DFT results

Crystal & Space group & System & Functional & Result & expt. \\
\hline
sodium oxide (Na₂O₂) & P-62m & - & r2SCAN+rVV10 & cohesive energy E_coh 3.23 eV atom⁻¹ & - \\
strontium indium arsenide (SrIn₂As₂) & P6₃/mmc & - & GGA-PBE & a 4.301 angstrom; c lattice constant 18.320 angstrom & a = 4.222, c = 18.11 Å (hexagonal EuIn2P2 type, single crystal, 200 K, single-crystal X-ray diffraction) \\
Ba3V2O8 & R-3m & on the r2SCAN structure & DD-RSH-CAM with spin-orbit coupling & computed direct band gap 7.38 eV & band gap 3.8 eV (powder, diffuse reflectance) \\
La5Ge3 & P63/mcm & - & r²SCAN & net magnetization 0.17 Bohr magnetons per atom & - \\
magnesite (MgCO₃) & R-3c & - & GGA-PBEsol & ΔEf -2.12 eV atom⁻¹ & formation enthalpy -1112 kJ/mol (298 K) \\
molybdenum germanide (Mo₅Ge₃) & P6₃/mcm & - & LDA & a 7.329 angstrom; c lattice constant 5.055 angstrom & - \\
orthorhombic NaBF₄ & - & - & rVV10 & cell volume per atom 11.8 A^3/atom & volume 12.11 Å³/atom (diffraction) \\
2H-WSe2 & P63/mmc & - & GGA-PBEsol & a 3.272 angstrom; c lattice constant 13.223 angstrom & a = 3.286 Å (synchrotron powder XRD) \\